Computed values

At the rSCAN level, a cadmium atom occupying an indium lattice site in InGa2PAs2 (P3m1) (1 of 4 replaced) shows a calculated widest gap near the Fermi level of 0.302 eV and a calculated gap between filled and empty levels of 0.000 eV. According to DFT (LDA), a neutral gallium-on-boron antisite in GaBP2 (R3m) (simulation box of 28 atoms) (remark: doubtful) has a calculated widest gap near the Fermi level of 0.559 eV and a calculated gap between filled and empty levels of 0.559 eV. According to DFT-PBEsol, a germanium atom occupying an antimony lattice site in half-Heusler yttrium platinum antimonide (Ge doping level: 25%) has a calculated widest gap near the Fermi level of 0.452 eV and a calculated gap between filled and empty levels of 0.000 eV. Experimentally, undoped YPtSb (F-43m) has a band gap of 0.16 eV (high-temperature resistivity). According to PBE0, Sb3V3N8 (R3) has a calculated widest gap near the Fermi level of 2.450 eV and a calculated gap between filled and empty levels of 2.450 eV. According to DFT-PBE, a neutral arsenic-on-indium antisite in ordered InAs0.75P0.25 (P-43m) (simulation box of 32 atoms) has a calculated widest gap near the Fermi level of 0.302 eV and a calculated gap between filled and empty levels of 0.302 eV. At the DFT (r2SCAN) level, Pb3Ti2SnO9 (Cmm2) shows a calculated widest gap near the Fermi level of 2.398 eV and a calculated gap between filled and empty levels of 2.398 eV. According to PBE0+D3(BJ)-ATM, InGaAl4N6 (Cm) has a calculated widest gap near the Fermi level of 4.329 eV and a calculated gap between filled and empty levels of 4.329 eV. At the DFT (LDA) level, nickel metaphosphate (NiP2O6) (C2/c) (remark: doubtful) shows a calculated widest gap near the Fermi level of 2.263 eV.